Compound  Space group  Case  Method  Remark  Result  observed
Fe2 Rh1 Ta1  I4/mmm, No. 139  constrained to the CrFe2Rh lattice  PBEsol  -  magnetic moment 0.33 μB per atom  -
ordered Mg0.5Zn0.5Se  P-4m2, No. 115  -  PET-OMAD-S (machine-learned potential)  -  mean lattice thermal conductivity at 300 K 11.72 W/(m K); lattice thermal conductivity across the c axis at 300 K 12.28 W/(m K); lattice thermal conductivity along the c axis at 300 K 10.62 W/(m K); mean lattice thermal conductivity at 300 K with a single isotope of each element 12.24 W/(m K)  -
Au2 F8 Mg1  C2/m, No. 12  -4.5% equibiaxial strain in (001)  r²SCAN+D3(BJ)  -  mean in-plane stress, positive in tension -8.592 GPa  -
BeCdSeTe  Pmm2  -  MACE-MPA-0 (machine-learned potential)  -  volume 25.9 Å³ per atom  -
Cs3TeO4F  P-43m  -  rMS-RPBEl  -  volume 29.6 Å³ per atom  -
Ag2 B1 Ga1 S1 Se3  P1, No. 1  -1% equibiaxial strain in (001)  MACE-MPA-0 (machine-learned potential)  -  energy relative to the unstrained cell 0.736 meV/atom; mean in-plane stress, positive in tension -0.541 GPa  -
Ge2 Sc1  Cmcm, No. 63  -  PET-OMat-S (machine-learned potential)  without LO-TO splitting  highest zone-center phonon 260 cm⁻¹  -
Ga1 O3 Sc1  C2/m, No. 12  -  r2SCAN  -  density 4.434 g/cm³; lattice constant a 11.49 Å; lattice constant b 3.176 Å; β of the conventional cell 104.3 °  -
Ti3Al5  Fmm2  -  HSE06  -  theoretical band gap 0.00 eV  -
Ca1 O2  Pna21, No. 33  ε_biax = -3% in the (001) plane, all other strains zero  PBEsol  without LO-TO splitting  highest zone-center phonon 906 cm⁻¹  -
Co1 Hf1 Pt2  P4/mmm, No. 123  -  r2SCAN  -  density of states within about 0.4 eV of the Fermi level 0.379 states/eV per atom; spin polarisation near the Fermi level -56.29 %; largest spin moment on one atom 1.309 μB  -
In4GaAs5  I-4  -  PBEsol  -  lowest optical phonon at the zone centre (negative if imaginary) 60.11 cm⁻¹  -
Ba1 Pd1  P63/mmc, No. 194  -  HSE03  -  theoretical band gap 0.00 eV  -
Ag2 O4 Pb1 Zn1  I-4, No. 82  -  HSE06  -  formation energy -0.59 eV per atom  -
Al1 Ga1 S1 Se2  Cc, No. 9  -  PBE0-1/3  without LO-TO splitting  highest zone-center phonon 491 cm⁻¹  -
As2 Au1 Ge1  C2/m, No. 12  -  HISS+SOC  -  volume 20.0 Å³ per atom  -
B2 V3  P4/mbm, No. 127  -  PBEsol  -  phonon-limited resistivity at 300 K 9.1 μΩ cm  resistivity = 19 μΩ cm
Fe1 Ga1 Ge1  F-43m, No. 216  -  HSE06  doubtful: a missing or small moment may come from starting with too little spin, or none  density of states within about 0.2 eV of the Fermi level 0.702 states/eV per atom; mean Fermi velocity 5.435 10⁵ m/s  -
Au5 Cr2 Rh1  I4/mmm, No. 139  -  PBEsol  -  density of states within about 0.2 eV of the Fermi level 0.678 states/eV per atom; spin polarisation near the Fermi level 75.67 %; shear modulus (Hill average) 52.11 GPa; Young's modulus (Hill average) 142.3 GPa; elastic constant C11 232.7 GPa; elastic constant C12 137.9 GPa  -
zinc-blende BP  F-43m  -2.4% uniaxial strain along [001]  HSE06  -  volume 11.4 Å³ per atom  unstrained BP (F-43m): volume = 11.68 Å³/atom (diffraction)
Au1 Pt1 Ti1  P4/nmm, No. 129  -  SG4  -  volume 15.8 Å³ per atom  -
ordered GaP0.5Sb0.5  I-42d, No. 122  -  MN15  -  theoretical band gap 2.78 eV  -
TaZr2  P6/mmm  -  HSE06  -  elastic Debye temperature 264.5 K  -
PbGe2S2Se  Cmc21  -  PET-MAD-S 1.6 (machine-learned potential)  without LO-TO splitting  highest zone-center phonon 287 cm⁻¹  -
Ba2 Br2 Mg1 S2  I4/mmm, No. 139  -  BLYP+D3(BJ)  without LO-TO splitting  highest zone-center phonon 392 cm⁻¹  -
Li2 P2 Pb1 Sr1  P-3m1, No. 164  -  PBEsol  -  lowest optical phonon at the zone centre (negative if imaginary) 62.79 cm⁻¹; onset of strong absorption (10 per μm) 1.251 eV; reflectance at 589 nm 54.09 %; refractive index at 589 nm 4.606; extinction coefficient at 589 nm 2.950; refractive index at 193 nm 1.179  -
Mg3 O4 V1  P2/c, No. 13  -  mTASK  -  largest spin moment on one atom 2.734 μB  -
S4 V1 W1  Amm2, No. 38  -  HSE06+D3(BJ)  doubtful  shear modulus (Hill average) 53.21 GPa; Young's modulus (Hill average) 127.5 GPa; largest spin moment on one atom 1.019 μB; Poisson's ratio (Hill average) 0.198  -
Bi3 Ge2 Mg2 P1  C2, No. 5  -  vdW-DF-cx  -  formation energy 0.02 eV per atom  -
O6 S1 Te1  R-3, No. 148  -  LDA  -  formation energy -0.98 eV per atom  -
TiVSi  P4/nmm  -  PBEsol  -  volume 14.1 Å³ per atom  -
Au1 F1 Ra1 Se1  P4/nmm, No. 129  constrained to the RaAuSF lattice  HSE12s  -  theoretical smallest direct gap 1.262 eV  -